First-principles data

## rhombohedral Nb<sub>2</sub>CrRu<sub>3</sub> (R-3m, No. 166)
PBEsol+DMFT results
largest screened d-shell local moment in the paramagnetic phase: 0.276 μB
largest instantaneous d-electron local moment: 2.026 μB
effective mass enhancement: 1.190

## tetragonal Sc<sub>5</sub>ZrRh<sub>4</sub> (110) (P4/mmm, No. 123), 9.0 Å thick
r2SCAN+SOC results
work function φ: 3.86 eV

## beta-vanadia, Pb substituting for vanadium (4-fold site), site fraction 1/8
TASK results
calculated widest DOS gap near the Fermi level E<sub>F</sub>: 1.187 eV
calculated ε(lowest unoccupied) − ε(highest occupied): 1.187 eV
expt.: undoped V2O5 (Pmmn): optical gap = 2.31 eV (powder, diffuse reflectance)

## trigonal RbLiPdF<sub>6</sub> (11-20) (P312, No. 149), 10.5 Å thick
WC results
surface energy per unit area: 0.89 J/m^2

## CsCl-type CoSi (Pm-3m)
DFT-r2SCAN results
lattice parameter a: 2.764 Å

## hexagonal Mg<sub>4</sub>IrRhGe<sub>2</sub> (11-20) (P-6m2, No. 187), 10.7 Å thick
DFT-HSE06 results
calculated VBM–CBM gap: 0.00 eV

## ZrNi8Zn3 (P3m1), Al substituting for Zn (next to 12 Ni, 1 Zn and 3 Zr), 1 in 9
PET-MAD-S 1.6 (machine-learned potential) results
energy of substitution: -0.63 eV

## rhombohedral Ag<sub>2</sub>Cu<sub>5</sub> (11-20) (R-3m, No. 166), 4.0 Å thick
EAM (force field) results
surface energy per unit area: 1.24 J/m^2